First-principles data

| Formula | Space group | System | Theory | V/N [Å3/atom] | measured |
|---|---|---|---|---|---|
| NaLiBe2P2 | P-3m1 | - | DFT (PBEsol) | 15.1 | - |
| Sc2In3AlN6 | C2/m | - | PET-OMAD-S (machine-learned potential) | 11.4 | - |
| Sr2Rh3Mg | R-3m, no. 166 | - | BEEF-vdW | 20.9 | - |
| ZrNH | F-43m, no. 216 | - | SCAN+rVV10 | 10.4 | - |
| ScAlN2 | R-3m, no. 166 | -1.6% [11-20] uniaxial strain | optB88-vdW | 9.8 | - |
| Ta4Mo | R-3m, no. 166 | - | DFT (PBEsol) | 17.1 | - |
| Y3RhAl3Ge2 | P-62m, no. 189 | - | PET-OMat-S (machine-learned potential) | 19.9 | - |
| MnP-type PtGe | Pnma, no. 62 | under biaxial strain of -1.5% in the (100) plane | DFT (PBEsol) | 16.0 | unstrained PtGe (Pnma): volume 16.14 Å³/atom (diffraction) |
| BeZnTe2 | Pmn2_1, no. 31 | +1.2% [001] uniaxial strain | PET-MAD-S 1.6+D3(BJ) (machine-learned potential) | 25.1 | - |
| MgCd4S2Se3 | R3m, no. 160 | -4.5% [0001] uniaxial strain | DFT (PBEsol) | 25.8 | - |
| Pb3Sn2SeTe4 | I4mm, no. 107 | -1.2% [100] uniaxial strain | DFT (r2SCAN) | 33.0 | - |
| Sc2SiGeO7 | Cm, no. 8 | under biaxial strain of -0.75% in the (001) plane | PET-OMat-S (machine-learned potential) | 12.2 | - |